LAK gives yttrium orthoaluminate (#167) a calculated band gap of 5.8 eV.
HSE06@PBE predicts that ordered InP₀.₇₅As₀.₂₅ (#38) (under uniaxial strain of +2% in the [001] direction) has a calculated band gap of 1.0 eV.
r2SCAN gives Zn₂Ge₂AsP₃ (#5) a calculated band gap of 1.3 eV.
PBE predicts that Co₃Pd₂Si₁₀ (#12) (fixed Co₃Ni₂Si₁₀ cell) has a calculated band gap of 0.0 eV.
GW (G0W0@PBE) gives Zn₄SSe₂Te (#156) a calculated band gap of 1.2 eV.
PBE0@PBE predicts that RuS2 (Pnnm) has a calculated band gap of 2.1 eV. Experiment gives RuS2 (Pa-3) a band gap of 1.3 eV (single crystal, optical).
HSE06 predicts that SrAl₂TiO₆ (#44) ((010) biaxial strain, ε = -3%) has a calculated band gap of 3.8 eV.
PBEsol gives a sheet of BiTeI a calculated band gap of 1.5 eV.
GW (G0W0@PBE) gives SiGe (P3m1) (at 4 GPa) a calculated band gap of 0.8 eV. In the lab, Si0.5Ge0.5 (alloy, amorphous) shows an optical gap of 1.43 eV (film, hydrogenated a-Si,Ge:H, about 50 at.% Ge, magnetron sputtered, Tauc plot).
HSE03 predicts that ScInGa₂O₆ (#146) has a calculated band gap of 3.9 eV.
LDA gives Cd2Ge (Fm-3m) a calculated band gap of 0.0 eV.
PBE0@PBE predicts that Li₅HfP₃ (#15) ((001) biaxial strain, ε = -0.8%) has a calculated band gap of 2.4 eV.